Simulation summary

barium monotelluride (BaTe) [No. 160] was studied in MS2, where its theoretical smallest direct gap equals 2.321 eV.
A15 Ta3Au was studied in HSE06, where its volume equals 17.7 Å³ per atom. In the lab, Ta3Au (Pm-3n) shows a volume of 17.78 Å³/atom (diffraction).
Within PET-MAD-S 1.6 (machine-learned potential), LaGa6Al [No. 123] (remark: without LO-TO splitting) is found to have a top optical phonon of 282 cm⁻¹.
Within r²SCAN+rVV10+SOC, Cd3ZnTe4 [Amm2] is found to have a volume of 32.9 Å³ per atom.
Ag2Ga2SSe3 [No. 5] (+1.6% biaxial strain in the (001) plane, other dimensions held) was studied in HSE06, where its mean distance to the nearest neighbour equals 2.437 Å, its shortest distance from Ga to its first shell of neighbours equals 2.328 Å and its longest distance from Ga to its first shell of neighbours equals 2.442 Å.
Zn4InGaO7 [No. 194] (-2.4% biaxial strain in the (11-20) plane) was studied in r²SCAN, where its lattice constant c equals 32.05 Å, its density equals 6.193 g/cm³, its mean distance to the nearest neighbour equals 1.946 Å, its shortest distance from Ga to its first shell of neighbours equals 1.890 Å, its longest distance from Ga to its first shell of neighbours equals 1.939 Å and its strain normal to the (11-20) plane equals 2.749 %. Experiment gives unstrained Zn4InGaO7 (P63/mmc) a = 3.285, c = 32.906 Å (single crystal, single-crystal XRD).
Within PET-OMAD-S (machine-learned potential), LaYSc2Au4Al4 [C2/m] (on the lattice of LaYSc2Au4Ga4) is found to have a lowest optical phonon at the zone centre (negative if imaginary) of 45.95 cm⁻¹.
InAlSe2 [Pnma] was studied in PET-OMat-S (machine-learned potential) (remark: without LO-TO splitting), where its top optical phonon equals 445 cm⁻¹.
SrThI6 [No. 148] was studied in PBEsol, where its shear modulus (Hill average) equals 5.66 GPa, its Young's modulus (Hill average) equals 14.55 GPa, its elastic constant C11 equals 18.15 GPa, its elastic constant C12 equals 6.84 GPa and its elastic constant C13 equals 8.42 GPa.
BeZnS2 [No. 115] was studied in PBEsol on HSE06 bands + spin-orbit coupling (remark: doubtful), where its electron mobility at 300 K (mean over directions) equals 137.3 cm²/(V s), its electron mobility at 300 K (in the basal plane) equals 111.8 cm²/(V s), its electron mobility at 300 K (along c) equals 188.2 cm²/(V s), its hole mobility at 300 K (mean over directions) equals 78.51 cm²/(V s), its hole mobility at 300 K (in the basal plane) equals 78.12 cm²/(V s) and its hole mobility at 300 K (along c) equals 79.29 cm²/(V s).
CuSnBi [No. 186] (at 4 GPa) was studied in LAK, where its volume equals 25.4 Å³ per atom.
CdHgS2 [R3m] (at 3 GPa) was studied in HSE06, where its theoretical smallest direct gap equals 1.094 eV.